DFT results

[r2SCAN+D3(BJ)-ATM] Pt2CdZnMg2O8 in Imm2: V/N = 11.5 Å³ per atom
[r2SCAN meta-GGA] Ga4AgCuAs2S4 in C222: V/N = 21.0 Å³ per atom
[DFT (PBEsol)] AlV in Cmmm: V/N = 13.9 Å³ per atom
[DFT (PBEsol)] Al7InN5AsP2 in Pm, -2% uniaxial strain parallel to [010]: V/N = 14.4 Å³ per atom
[HSE06 hybrid DFT] Zr3In in I4/mmm: V/N = 22.5 Å³ per atom [experiment: Zr3In (Pm-3m): volume 22.18 Å³/atom (diffraction)]
[MS2] ScTe in P63/mmc, at 1.5 GPa: V/N = 24.5 Å³ per atom [experiment: ScTe (P63/mmc) at ambient pressure: volume 24.71 Å³/atom (293 K, diffraction)]
[DFT (PBEsol)] AlIrMo6 in Pm-3: V/N = 15.0 Å³ per atom
[DFT (PBEsol)] CrRh2 in P63/mmc, -1% biaxial strain in the (11-20) plane: V/N = 12.6 Å³ per atom
[r2SCAN meta-GGA] monoclinic V6C5 in C2/m: V/N = 9.7 Å³ per atom [experiment: V6C5 (P3112): volume 9.79 Å³/atom (diffraction)]
[PET-OMAD-S (machine-learned potential)] SiO2 in Ibam: V/N = 13.3 Å³ per atom [experiment: SiO2 (P3221): volume 12.54 Å³/atom (diffraction)]
[HSEsol] Ge3Sn6C in R3m, pressure: 6 GPa: V/N = 24.5 Å³ per atom
[GFN1-xTB (tight binding)] 2H-SiC in P63mc, -3% uniaxial strain parallel to [0001]: V/N = 11.1 Å³ per atom [experiment: unstrained SiC (P63mc): volume 10.34 Å³/atom (diffraction)]